Calculations on NbPt₂ (Immm, no. 71) (+3% uniaxial strain along [010], other dimensions held) with DFT-PBEsol (remark: without LO-TO splitting) yield a highest-frequency Γ mode without LO–TO splitting of 180 1/cm. With GFN1-xTB (tight binding), we obtain for ordered Si₀.₅Ge₀.₅ (Fmmm, no. 69) (remark: without LO-TO splitting) a highest-frequency Γ mode without LO–TO splitting of 442 1/cm. Measurements on Si0.5Ge0.5 (diamond-type random alloy, Fd-3m) find a highest zone-centre phonon of 490 cm⁻¹ (film, 300 K, Raman scattering).